Simulation summary

Gd4 La2 O9 (C2/m, monoclinic); HSE; theoretical least direct gap: 5.43 eV
pyrochlore Y2Hf2O7; GW (G0W0@r²SCAN); theoretical band gap: 5.4 eV
Al3 Ca1 O7 Sc1 (P21/c, monoclinic); HSE; theoretical band gap: 6.2 eV
Hg2 Ti1 V4 W8 (C2/m, monoclinic); GGA-PBEsol; theoretical band gap: 0.0 eV
Zn3BeTe4 (R3m); r²SCAN+rVV10; energy above competing phases: 22 meV/atom
Dy1 P2 Se6 Tl1 (P21, monoclinic); HSE (remark: 4f levels left out); theoretical band gap: 2.1 eV [expt.: band gap 2.03 eV (powder, diffuse reflectance)]
Cu1 Ga6 Rh3 (P3m1, trigonal), (01-12)-oriented surface; r²SCAN; surface energy: 1.2 J/m²
F1 H1 O1 Zn1 (P-3m1, trigonal); HSE06+D3; theoretical band gap: 5.2 eV [expt.: F1 H1 O1 Zn1 (Pna21): optical gap 3.25 eV (298 K, indirect transition assumed, UV-Vis Tauc plot)]
Hf2 O14 Ta1 V3 (R-3, rhombohedral); r²SCAN+U; net magnetic moment: 0.0 μB per atom
Ni3 O12 Si4 (P-1, triclinic); r²SCAN+U; theoretical band gap: 1.0 eV
Bi1 Li1 S2 (Cmme, orthorhombic); an optimally tuned hybrid (PBE-based, with a spin-orbit correction); theoretical excess of the least direct gap over the band gap, by the optimally tuned hybrid: 0.02 eV
Be1 Mo11 O48 Ta12 (Fmm2, orthorhombic); r²SCAN+U (remark: the magnetic order is undecided); largest atomic moment: 1.72 μB; magnetisation: 0.03 T; lead of parallel spins over the best other order: -47 meV per magnetic atom
In36GaBi35O (Cm), (001) surface; r²SCAN (remark: on the first side of (001), O next to Ga, H to O); energy of H2O's fragments side by side in r2SCAN: -0.80 eV
B2 In1 K1 N2 (P-3m1, trigonal); r²SCAN; theoretical band gap: 0.0 eV
TiFeSb (Pnma), (101) surface; r²SCAN; surface energy: 1.0 J/m²
Ni3 P1 (Pnma, orthorhombic), (301)-oriented surface, NM calculation; r²SCAN+rVV10; surface energy: 2.2 J/m²
Pb1 Zr2 (P63/mmc, hexagonal); r²SCAN; bulk modulus: 106 GPa
Cu1 Mo3 S8 V1 (Pnnm, orthorhombic); r²SCAN; shear modulus: 39 GPa; Young's modulus: 99 GPa
Ti3Au3C2 (R-3m), (0001) surface; the study of adsorption in HSE06 (starting from r²SCAN's structures) (remark: on one of two sides that nearly tie); adsorption energy of O by HSE06: 3.05 eV
Hf1 Pd6 Ta1 (P63/mmc, hexagonal); r²SCAN; formation energy: -0.7 eV per atom
Ga1 Si4 Te1 (R3m, rhombohedral); r²SCAN+D4; bulk modulus: 47 GPa
Hf3 N16 Na4 Ti9 (Pm, monoclinic), (001)-oriented surface; r²SCAN; surface energy: 1.1 J/m²
B29C14N29 (Cm); HSE; theoretical least direct gap: 1.22 eV
Al1 Cu1 La1 Li1 (F-43m, cubic), (110)-oriented surface; r²SCAN; surface energy: 0.9 J/m²
B8 Hf5 In2 (P-6m2, hexagonal); r²SCAN; formation energy: -0.9 eV per atom
F3 Sb1 (Ama2, orthorhombic); HSE; theoretical band gap: 5.8 eV [expt.: optical gap 4.3 eV (UV-vis-NIR absorption edge)]
Cs1 Ge1 Pt2 (P63/mmc, hexagonal); r²SCAN; surface energy of the lowest termination of the easiest face: 0.15 J/m²; work function of the lowest termination of the easiest face: 2.13 eV
NbRh4Sb (I4/mmm); r²SCAN; density: 9.77 g/cm³; cohesive energy: 5.59 eV/atom; states at Fermi level: 0.575 per eV per atom
Ga2 Ta1 Zn1 (P4/mmm, tetragonal); r²SCAN; volume: 15 Å³ per atom
Cd5 Cu2 In1 S8 (Pm, monoclinic); r²SCAN; shear modulus: 17 GPa; Young's modulus: 46 GPa
Cu6 K1 O8 (C2/m, monoclinic), (001)-oriented surface; r²SCAN+U+rVV10 (remark: may be polar); surface energy: 0.3 J/m²
S17 Zn16 (C2, monoclinic); HSE; theoretical band gap: 2.6 eV